First-principles data

Within LDA, spinel In₂CdO₄ is found to have a formation enthalpy of -1.65 eV/atom.
RuNbSi [P4/nmm] was studied in rMS-RPBEl, where its formation enthalpy equals -0.55 eV/atom.
Within r2SCAN, Sn₂Cd₂SSe₃ [P3m1] is found to have a mean atomic volume of 31.6 Å^3/atom.
Within r2SCAN, Bi₅Ba [C2/m] is found to have an electronic DOS in a window of about ±0.4 eV centered on the Fermi energy of 0.504 states/eV per atom.
Within r2SCAN, In₄N₂PSb [Cm] is found to have a lowest zone-center optical phonon frequency (negative if imaginary) of 44.12 1/cm.
Within HSE06, CoSi [Pnma] (ε_biax = +1.2% in the (001) plane) is found to have a mean atomic volume of 11.3 Å^3/atom.
fluorite CdF₂ was studied in GW (G0W0 from PBE), where its calculated electronic band gap equals 5.43 eV. As measured, it has a band gap of 8.0 eV (approximate value).
wolframite-type MoNiO₄ [P2/c] (ε_biax = -1% in the (010) plane) was studied in HSE06 (remark: not the ground state; without LO-TO splitting), where its highest phonon wavenumber at q = 0 (without LO–TO splitting) equals 907 1/cm. Measurements on unstrained MoNiO4 (P2/c) find a highest zone-centre phonon of 852 cm⁻¹ (polycrystal, 295 K, Raman spectroscopy).